Computed values

crystal  space group  case  functional  calculated band gap E$_{g}$ [eV]  measured
rock-salt ZrAs  -  -  DFT (PBE)  0.00  ZrAs (P63/mmc): band gap 0 eV (metallic, no gap)
Ca2PoI2  R-3m  -  HSE06+D3  3.03  -
orthorhombic ZnGeN$_{2}$  -  -  hybrid DFT (HSE06)  3.30  band gap 3.3 eV (approximate value)
Ag$_{2}$GaSe$_{2}$Br  #119  -  hybrid DFT (HSE06)  1.13  -
KAgAl$_{2}$Cl$_{8}$  #82  -  hybrid DFT (HSE06)  5.19  -
RaGeO$_{3}$  #15  -  hybrid DFT (HSE06)  5.13  -
Cs$_{2}$AuScI$_{6}$  #123  -  G0W0 with spin-orbit coupling  1.43  -
Ba$_{2}$RuH$_{6}$  #225  -  DD-r2SCANH with spin-orbit coupling  4.04  -
Sn$_{2}$SbSF$_{5}$  #6  -  DFT (r2SCAN)  2.37  -
NaICl4  C2/m  -  hybrid DFT (HSE06)  3.30  -
Rb$_{2}$SrHfO$_{4}$  #7  -  DFT (r2SCAN)  3.55  -
RbNaSiO3  Pna21  -  hybrid DFT (HSE06)  5.96  -
TlLaP2Se6  P21/c  -  hybrid DFT (HSE06)  2.58  -
K$_{2}$Ca$_{3}$Si$_{3}$O$_{10}$  #2  -  GW (G0W0@r2SCAN)  7.16  -
PdBrCl  P21  -  GW (G0W0@r2SCAN)  1.69  -
Ba2ZrO3F2  I-4m2  -  r2SCAN+rVV10  3.09  -
In$_{4}$GeSiS$_{4}$  #11  -  hybrid DFT (HSE06)  1.57  -
TaSbO4  Cc  -  DFT (r2SCAN)  3.08  TaSbO4 (Pna21): band gap 3.7 eV (powder, diffuse reflectance)
Y(SeO3)F  P21/m  -  hybrid DFT (HSE06)  5.61  -
HfTaB$_{4}$  #191  -  r2SCAN+rVV10  0.00  -
In3Te4Cl  Cm  start: r²SCAN  GW (G0W0@r2SCAN)  1.53  -
LaTc2Ga2B  P4/mmm  -  DFT (PBEsol)  0.00  -
LiIn3P2S2  P-4m2  start: r²SCAN  GW (G0W0@r2SCAN)  2.10  -
TaNbSe2Cl2  P3m1  -  hybrid DFT (HSE06)  1.18  -